Formula; Symmetry; Case; Theory; Volume per atom [Å³/atom]; experiment
β-antimony tetroxide; -; -; PW91; 13; volume = 12.66 Å³/atom (diffraction)
B4 magnesium oxide; -; -; PBE; 12; MgO (Fm-3m): volume = 9.34 Å³/atom (diffraction)
hcp zinc; -; at a pressure of 4 GPa; PBE+D3(BJ); 14; Zn (P63/mmc) at ambient pressure: volume = 15.21 Å³/atom (diffraction)
W2TaGeSi5; Cm; -; PBE; 14; -
ZnSrSi2O6; C2/c, No. 15; -; PBEsol; 12; -
Ga2AlInO6; R3, No. 146; +1% axial strain in the [1-100] direction; PET-MAD-S 1.6+D3(BJ) (machine-learned potential); 10; -
HfNbNi2; P4/mmm; at 6 GPa; PBEsol; 14; -
PtIrCoRuSi8; Pmm2, No. 25; under biaxial strain of -1.2% in the (001) plane; PET-OMat-S (machine-learned potential); 15; -
indium fluoride (InF3); R-3c, No. 167; -; optB88-vdW; 14; volume = 15.19 Å³/atom (diffraction)
beta1-trinickel silicide; -; under biaxial strain of +3.6% in the (111) plane; PBE; 11; -
HgCd7Se8; P3m1, No. 156; -; Stillinger-Weber (force field); 28; -
ZrHfF8; C222, No. 21; -; PET-MAD-S 1.6+D3(BJ) (machine-learned potential); 12; -